Relaxed structures from a DFT study of Ge on Ti's site in TiO2 (P42/mnm)

They can include metastable forms and reference structures, such as a clean host or a free molecule. Learned potentials proposed many of the starting structures, and made any amorphous part.

A periodic cell (GeO52Ti25, charge +2), relaxed in r2SCAN with forces of up to 0.41 eV/Å left:
78
Lattice="9.1927 0 -2.9531 0 4.5963 -8.8593 4.5963 9.1927 0" pbc="T T T"
Ge 9.041 4.728 -11.638
Ti 6.914 6.976 -10.363
O 8.314 10.032 -10.362
O 8.246 5.527 -10.264
O 10.115 8.277 -10.33
Ti 11.552 11.468 -10.309
O 10.127 12.904 -10.313
Ti 4.67 4.643 -8.856
O 1.35 5.875 -8.867
O 5.988 6.029 -8.853
O 10.585 5.968 -8.865
O 3.176 7.73 -8.871
Ti 4.671 9.274 -8.888
O 6.059 10.584 -8.852
O 10.61 10.594 -8.87
O 7.791 7.817 -8.842
Ti 9.22 9.147 -8.803
O 12.413 12.371 -8.841
O 7.786 12.462 -8.844
Ti 9.2 4.609 -8.75
O 5.439 12.921 -7.46
O 5.512 3.697 -7.363
O 3.725 5.496 -7.36
O 8.285 5.497 -7.373
Ti 11.401 6.847 -7.359
Ti 2.356 6.901 -7.375
Ti 6.869 6.893 -7.403
O 5.492 8.283 -7.399
O 10.079 8.291 -7.374
O 3.707 10.092 -7.417
O 8.328 10.133 -7.391
O 12.882 10.062 -7.399
Ti 11.454 11.522 -7.389
Ti 6.824 11.59 -7.345
O 3.184 3.2 -5.882
O 7.823 3.165 -5.895
Ti 4.606 4.653 -5.881
O 6.016 6.011 -5.882
O 10.573 5.999 -5.876
O 3.184 7.777 -5.915
O 7.818 7.824 -5.917
Ti 4.583 9.126 -5.945
Ti 9.186 9.314 -5.905
O 5.976 10.622 -5.926
O 10.623 10.597 -5.875
Ti 9.173 4.582 -5.835
Ti 7.008 6.994 -4.494
O 5.523 8.321 -4.511
Ti 2.264 2.246 -4.435
Ti 6.873 2.387 -4.41
O 0.892 3.687 -4.397
O 10.101 3.681 -4.436
O 5.542 3.763 -4.366
O 3.677 5.484 -4.425
O 8.249 5.476 -4.39
Ti 11.509 7.008 -4.432
O 10.116 8.32 -4.434
O 13.029 9.934 -4.37
O 8.299 10.105 -4.414
Ti 4.539 9.205 -3.059
O 6.033 1.415 -2.954
O 7.855 3.155 -2.956
O 3.126 7.801 -3.003
O 7.889 7.778 -2.96
O 1.409 1.308 -2.938
O 3.158 3.171 -2.937
Ti 4.398 4.53 -2.915
Ti 9.338 4.605 -2.94
O 10.608 6.031 -2.949
O 12.465 7.849 -2.944
Ti 9.267 9.188 -2.936
O 5.786 6.342 -2.834
O 5.448 7.56 -2.058
O 3.722 0.891 -1.477
O 5.516 3.753 -1.517
Ti 2.274 2.186 -1.424
O 3.657 5.482 -1.446
Ti 7.166 6.87 -1.394

A periodic cell (GeO52Ti25, charge +2), relaxed in r2SCAN with forces of up to 0.27 eV/Å left:
78
Lattice="9.1927 0 -2.9531 0 4.5963 -8.8593 4.5963 9.1927 0" pbc="T T T"
O 7.708 5.433 -10.821
Ti 11.561 11.567 -10.36
Ti 6.914 7.205 -10.253
O 10.105 8.318 -10.324
O 8.29 10.102 -10.297
O 10.092 12.854 -10.285
Ti 4.641 4.721 -8.853
O 1.286 5.965 -8.853
O 10.527 6.007 -8.873
O 3.173 7.752 -8.862
O 10.627 10.608 -8.866
O 12.411 12.408 -8.851
O 6.009 6.057 -8.841
O 7.88 7.793 -8.806
Ti 4.481 9.155 -8.849
Ti 9.216 9.303 -8.808
O 5.963 10.6 -8.836
O 7.744 12.412 -8.845
Ti 9.313 4.453 -8.68
O 5.506 3.696 -7.387
O 0.76 3.817 -7.449
O 3.695 5.487 -7.367
O 8.315 5.467 -7.392
Ti 2.23 6.843 -7.381
Ti 11.507 6.952 -7.423
O 5.501 8.294 -7.395
O 10.12 8.333 -7.354
O 3.688 10.081 -7.379
O 8.301 10.134 -7.358
O 12.894 10.092 -7.39
Ti 11.462 11.47 -7.396
Ti 6.875 11.558 -7.414
Ti 6.935 6.853 -7.338
Ti 4.655 9.19 -5.96
O 3.166 3.218 -5.915
O 7.825 3.214 -5.899
Ti 4.599 4.52 -5.92
O 6.022 5.966 -5.897
O 10.597 6.004 -5.915
O 3.182 7.771 -5.926
O 7.799 7.812 -5.884
Ti 9.225 9.177 -5.882
O 5.99 10.603 -5.893
O 10.634 10.611 -5.875
Ti 9.221 4.678 -5.796
Ti 7.031 2.355 -4.489
O 3.691 5.487 -4.454
Ti 11.504 6.885 -4.452
O 12.95 10.102 -4.467
Ti 2.389 2.196 -4.418
O 5.475 3.63 -4.389
O 0.943 3.668 -4.373
O 10.098 3.706 -4.41
O 8.311 5.533 -4.41
Ti 6.851 6.858 -4.42
O 5.498 8.277 -4.447
O 10.104 8.286 -4.418
O 8.414 10.138 -4.354
O 1.434 1.363 -2.969
O 7.793 3.291 -2.951
Ti 4.53 4.622 -3.008
O 3.209 7.782 -2.968
O 12.462 7.776 -3.006
Ti 4.572 9.196 -3.034
O 3.166 3.198 -2.93
Ti 9.248 4.648 -2.867
O 5.975 5.986 -2.946
O 10.609 6.036 -2.938
O 7.784 7.779 -2.937
Ti 9.14 9.006 -2.892
O 6.469 1.145 -2.743
O 3.747 0.912 -1.495
Ti 2.256 2.291 -1.498
O 5.453 3.705 -1.486
O 3.672 5.477 -1.475
O 5.482 8.3 -1.46
Ti 6.79 6.896 -1.416
Ge 4.581 9.174 -0.105

A periodic cell (GeO128Ti63, charge +2), relaxed in r2SCAN:
192
Lattice="-9.1927 -9.1927 0 9.1927 -9.1927 0 0 -9.1927 11.8124" pbc="T T T"
O -1.38 -15.22 0.001
O 3.17 -15.215 0.009
Ti 0.018 -13.794 0.007
Ti 4.602 -13.771 0.001
O 1.398 -12.388 0.001
O 6.001 -12.358 0.008
O -1.391 -10.591 0.006
O -6.013 -10.514 0.029
O 7.85 -10.537 0.007
Ti 0.01 -9.182 0
Ti 4.593 -9.188 0.011
Ti -4.542 -9.137 0.019
O -7.834 -7.898 0.001
O -3.183 -7.77 0.015
O 6.019 -7.81 -0.001
O -1.379 -5.988 0.001
O 3.206 -5.982 0.006
Ti 0.057 -4.541 0
O 1.46 -3.189 0.008
Ti -4.583 -13.796 0.057
Ge -0.138 -18.26 0.175
O -8.348 -10.061 1.421
Ti -2.331 -16.066 1.48
Ti 2.309 -16.091 1.499
O -3.706 -14.68 1.489
O 0.895 -14.702 1.486
O -5.493 -12.868 1.47
O -0.901 -12.896 1.476
O 3.694 -12.889 1.477
Ti -2.297 -11.5 1.486
Ti 2.311 -11.475 1.456
Ti 6.917 -11.484 1.49
Ti -6.978 -11.44 1.523
O -3.699 -10.088 1.48
O 0.906 -10.083 1.468
O 5.505 -10.077 1.483
O -5.483 -8.275 1.485
O -0.9 -8.28 1.472
O 3.7 -8.283 1.477
Ti 2.296 -6.884 1.486
Ti -2.259 -6.847 1.495
O -3.692 -5.487 1.474
O 0.905 -5.479 1.488
O -0.886 -3.677 1.476
O -0.94 -17.442 1.554
O 3.192 -15.185 2.95
Ti 4.61 -13.789 2.94
O 1.4 -12.388 2.942
O -1.399 -10.587 2.947
O 3.201 -10.588 2.95
Ti -0.007 -9.177 2.922
O -3.203 -16.959 2.975
O 1.396 -16.995 2.97
O -1.409 -15.163 2.96
Ti -0.006 -13.791 2.959
Ti -4.633 -13.747 2.975
O -7.816 -12.354 2.961
O -3.203 -12.388 2.957
O 6.002 -12.384 2.95
O -6.02 -10.568 2.959
O 7.806 -10.589 2.972
Ti -4.589 -9.182 2.962
Ti 4.613 -9.18 2.954
O -3.193 -7.779 2.953
O 1.399 -7.789 2.953
O -1.399 -5.976 2.968
O 3.199 -5.98 2.957
Ti -0.004 -4.595 2.967
Ti 0.004 -18.373 3.065
O -0.905 -17.472 4.445
O 3.69 -17.471 4.439
Ti 2.287 -16.079 4.447
Ti -2.294 -16.02 4.423
O -3.704 -14.671 4.439
O 0.903 -14.67 4.442
O 5.49 -14.682 4.44
O -5.516 -12.882 4.444
O -0.885 -12.869 4.442
O 3.695 -12.883 4.422
O 8.287 -12.893 4.447
Ti -2.296 -11.475 4.434
Ti 2.28 -11.508 4.373
Ti 6.898 -11.49 4.441
O -3.707 -10.083 4.434
O 0.904 -10.098 4.404
O 5.51 -10.078 4.433
O -0.902 -8.286 4.406
O 3.705 -8.282 4.435
Ti -2.311 -6.907 4.442
Ti 2.297 -6.896 4.435
O 0.907 -5.48 4.432
O 0.899 -19.269 4.462
Ti -6.88 -11.482 4.46
Ti 0.011 -9.219 5.841
Ti -0.002 -22.985 5.92
O 1.393 -21.576 5.918
O -1.388 -19.784 5.918
O 3.187 -19.776 5.917
Ti 4.578 -18.37 5.912
Ti -4.55 -18.338 5.9
O -3.189 -16.957 5.907
O 5.999 -16.989 5.917
O 1.379 -16.95 5.933
O -5.994 -15.193 5.923
O -1.378 -15.174 5.928
O 3.196 -15.171 5.911
Ti -4.603 -13.796 5.931
Ti 4.58 -13.762 5.88
Ti 0.025 -13.734 5.929
O -3.22 -12.388 5.893
O 1.425 -12.358 5.919
O 5.98 -12.38 5.92
O -1.414 -10.582 5.903
O 3.231 -10.569 5.877
O 1.392 -7.786 5.896
O -1.392 -6.01 5.917
Ti -0.003 -18.368 5.967
Ti 2.411 -11.385 7.299
O 0.93 -10.069 7.306
O -0.905 -22.097 7.398
Ti -2.284 -20.678 7.392
Ti 2.295 -20.69 7.398
O -3.666 -19.263 7.376
O 0.902 -19.269 7.398
O -5.485 -17.488 7.385
O -0.911 -17.474 7.402
O 3.692 -17.462 7.393
Ti -6.894 -16.105 7.39
Ti -2.312 -16.08 7.365
Ti 6.887 -16.076 7.386
Ti 2.29 -16.034 7.407
O -8.29 -14.705 7.395
O -3.699 -14.684 7.396
O 5.507 -14.691 7.373
O -5.503 -12.89 7.397
O -0.924 -12.87 7.382
O 3.66 -12.899 7.418
Ti -2.367 -11.488 7.382
O -3.737 -10.093 7.379
O -0.896 -8.311 7.36
O 0.948 -14.573 7.453
Ti -0.046 -9.189 8.741
Ti 4.66 -13.811 8.833
O -1.482 -10.552 8.819
Ti 0.01 -22.998 8.872
O -3.204 -21.587 8.866
O 1.394 -21.584 8.866
O -1.39 -19.784 8.871
O 3.192 -19.78 8.868
Ti -4.547 -18.367 8.863
Ti 0.002 -18.372 8.882
Ti 4.57 -18.362 8.863
O -7.783 -17.068 8.878
O -3.182 -16.972 8.868
O 1.382 -16.953 8.867
O 6.031 -17.017 8.872
O -6.013 -15.206 8.874
O -1.406 -15.164 8.869
O 3.229 -15.195 8.873
O 7.825 -15.238 8.874
Ti -4.618 -13.803 8.88
Ti -0.14 -13.804 8.883
O -3.209 -12.392 8.878
O 3.276 -10.607 8.855
O 1.19 -12.033 8.977
O 0.846 -10.826 9.752
O 0.901 -23.901 10.345
O -0.902 -22.099 10.342
O 3.687 -22.086 10.347
Ti 2.293 -20.682 10.331
O 0.904 -19.272 10.34
O 5.484 -19.28 10.346
O -5.476 -17.48 10.34
O -0.905 -17.477 10.341
O 3.693 -17.472 10.344
Ti 2.3 -16.057 10.34
Ti 6.881 -16.071 10.345
O -3.7 -14.688 10.349
O 5.535 -14.716 10.338
O 0.926 -14.617 10.306
O 3.717 -12.94 10.319
Ti -2.308 -11.435 10.33
Ti -2.278 -20.684 10.354
O -3.684 -19.28 10.359
O 8.437 -17.643 10.386
Ti -6.913 -16.139 10.352
Ti -2.298 -16.08 10.374
O -0.925 -12.874 10.366
Ti 2.571 -11.498 10.43
O -3.201 -21.588 11.81
O 3.199 -19.782 11.81
O 1.389 -16.962 11.81

A periodic cell (GeO52Ti25, charge +2), relaxed in HSE06 with forces of up to 0.17 eV/Å left:
78
Lattice="9.1927 0 -2.9531 0 4.5963 -8.8593 4.5963 9.1927 0" pbc="T T T"
Ge 9.037 4.711 -11.624
Ti 6.921 6.98 -10.383
O 8.318 10.036 -10.363
O 8.247 5.527 -10.263
O 10.106 8.287 -10.328
Ti 11.567 11.449 -10.297
O 10.113 12.914 -10.314
Ti 4.678 4.643 -8.864
O 1.363 5.892 -8.854
O 10.579 5.971 -8.854
O 3.149 7.711 -8.866
O 7.784 7.809 -8.851
Ti 4.717 9.317 -8.894
O 10.617 10.599 -8.859
O 5.993 6.03 -8.849
Ti 9.207 9.142 -8.796
O 6.072 10.594 -8.844
O 7.789 12.449 -8.844
O 12.401 12.367 -8.835
Ti 9.206 4.62 -8.719
O 0.843 3.734 -7.451
O 5.507 3.705 -7.362
O 3.731 5.494 -7.357
O 8.291 5.488 -7.366
Ti 2.35 6.922 -7.378
Ti 6.857 6.891 -7.417
O 5.491 8.292 -7.401
O 10.073 8.297 -7.383
O 12.897 10.044 -7.385
O 3.716 10.084 -7.418
O 8.341 10.117 -7.386
Ti 11.45 11.535 -7.395
Ti 11.392 6.836 -7.346
Ti 6.821 11.618 -7.333
O 3.175 3.205 -5.887
O 7.812 3.162 -5.885
Ti 4.587 4.69 -5.894
O 6.021 6.022 -5.894
O 10.581 5.999 -5.879
O 3.183 7.772 -5.917
O 7.814 7.815 -5.918
Ti 4.573 9.102 -5.947
Ti 9.196 9.339 -5.912
O 5.986 10.631 -5.929
O 10.622 10.603 -5.873
Ti 9.165 4.569 -5.821
Ti 7.024 6.998 -4.516
O 5.522 8.32 -4.529
Ti 2.257 2.226 -4.447
Ti 6.803 2.454 -4.405
O 0.879 3.691 -4.4
O 10.085 3.687 -4.425
O 5.52 3.77 -4.373
O 3.678 5.479 -4.425
O 8.263 5.473 -4.399
Ti 11.501 7.026 -4.435
O 10.122 8.33 -4.426
O 13.098 9.853 -4.381
O 8.305 10.102 -4.426
Ti 4.555 9.2 -3.069
O 6.027 1.426 -2.96
O 7.828 3.157 -2.96
O 3.127 7.783 -3.002
O 7.895 7.773 -2.97
O 1.423 1.314 -2.95
O 3.146 3.171 -2.939
Ti 4.355 4.509 -2.902
Ti 9.352 4.616 -2.934
O 10.613 6.028 -2.943
O 12.441 7.823 -2.931
Ti 9.267 9.181 -2.933
O 5.815 6.357 -2.836
O 5.482 7.532 -2.083
O 3.723 0.884 -1.472
O 5.496 3.757 -1.516
Ti 2.266 2.163 -1.403
O 3.674 5.475 -1.446
Ti 7.186 6.875 -1.405

A periodic cell (GeO52Ti25, charge +2), relaxed in DD-RSH-CAM with forces of up to 0.12 eV/Å left:
78
Lattice="9.1927 0 -2.9531 0 4.5963 -8.8593 4.5963 9.1927 0" pbc="T T T"
Ge 9.048 4.688 -11.61
Ti 6.915 6.967 -10.379
O 8.332 10.037 -10.355
O 8.251 5.524 -10.274
O 10.103 8.294 -10.33
Ti 11.559 11.455 -10.302
O 10.108 12.925 -10.315
Ti 4.681 4.645 -8.865
O 3.134 7.701 -8.866
O 7.784 7.808 -8.855
Ti 4.729 9.318 -8.89
O 10.623 10.6 -8.851
O 1.368 5.905 -8.839
O 5.997 6.032 -8.849
O 10.577 5.977 -8.843
Ti 9.214 9.144 -8.797
O 6.078 10.596 -8.849
O 7.794 12.439 -8.848
O 12.394 12.367 -8.835
Ti 9.209 4.626 -8.73
O 0.847 3.728 -7.445
O 5.505 3.716 -7.361
O 3.731 5.498 -7.358
O 8.294 5.487 -7.364
Ti 2.327 6.923 -7.387
Ti 6.864 6.903 -7.415
O 5.489 8.299 -7.404
O 10.076 8.297 -7.38
O 12.899 10.041 -7.383
O 3.72 10.087 -7.415
O 8.349 10.109 -7.381
Ti 11.456 11.535 -7.393
Ti 11.409 6.847 -7.346
Ti 6.843 11.603 -7.334
O 3.168 3.207 -5.892
O 7.797 3.171 -5.877
Ti 4.575 4.701 -5.909
O 6.023 6.029 -5.895
O 10.584 6.001 -5.877
O 3.181 7.77 -5.918
O 7.813 7.812 -5.92
Ti 4.558 9.109 -5.947
Ti 9.215 9.327 -5.912
O 5.995 10.636 -5.93
O 10.617 10.619 -5.868
Ti 9.166 4.568 -5.833
Ti 7.019 7 -4.518
O 5.524 8.316 -4.537
Ti 2.256 2.219 -4.447
Ti 6.765 2.49 -4.407
O 0.869 3.694 -4.402
O 10.076 3.688 -4.422
O 5.498 3.782 -4.37
O 3.675 5.474 -4.421
O 8.271 5.478 -4.401
Ti 11.487 7.013 -4.433
O 10.123 8.335 -4.419
O 13.164 9.79 -4.372
O 8.309 10.099 -4.432
Ti 4.565 9.177 -3.071
O 1.424 1.319 -2.959
O 6.023 1.439 -2.964
O 7.809 3.164 -2.96
O 3.127 7.776 -2.994
O 7.904 7.774 -2.973
O 3.136 3.167 -2.936
Ti 4.337 4.509 -2.892
Ti 9.338 4.613 -2.945
O 10.612 6.023 -2.943
O 12.426 7.811 -2.918
Ti 9.256 9.189 -2.934
O 5.838 6.354 -2.841
O 5.504 7.527 -2.097
O 3.719 0.883 -1.47
O 5.487 3.755 -1.513
Ti 2.257 2.166 -1.404
O 3.679 5.476 -1.444
Ti 7.196 6.871 -1.414
